DFT results

Formula; Symmetry; Method; Mean atomic volume [Å³/atom]; experiment
CrOCl2; Immm; r2SCAN+U; 18.7; -
KTaSiO5; P-3m1; DFT-r2SCAN; 14.4; -
titanium(IV) oxide (TiO2); I4/mmm; r2SCANh; 11.8; TiO2 (P42/mnm): volume 10.41 Å³/atom (diffraction)
TeI2Br2; P-1; r2SCAN+rVV10; 38.1; -
MgAg5; P-62m; DFT-r2SCAN; 17.4; -
LiScIrSb; F-43m; DFT-PBE; 16.8; -
zinc chromate(VI) (ZnCrO4); Cmcm; r2SCAN+U; 11.9; -
HgTa2S4; R-3m; r2SCAN+rVV10; 20.6; -
VMo2S4; P-1; DFT-r2SCAN; 16.6; VMo2S4 (C2/m): volume 16.03 Å³/atom (diffraction)
KCaZr2F11; P-1; DFT-r2SCAN; 16.5; -
CsKMg2F6; Fm-3m; r2SCAN+rVV10; 13.5; -
RbBr3; P6222; DFT-r2SCAN; 38.8; -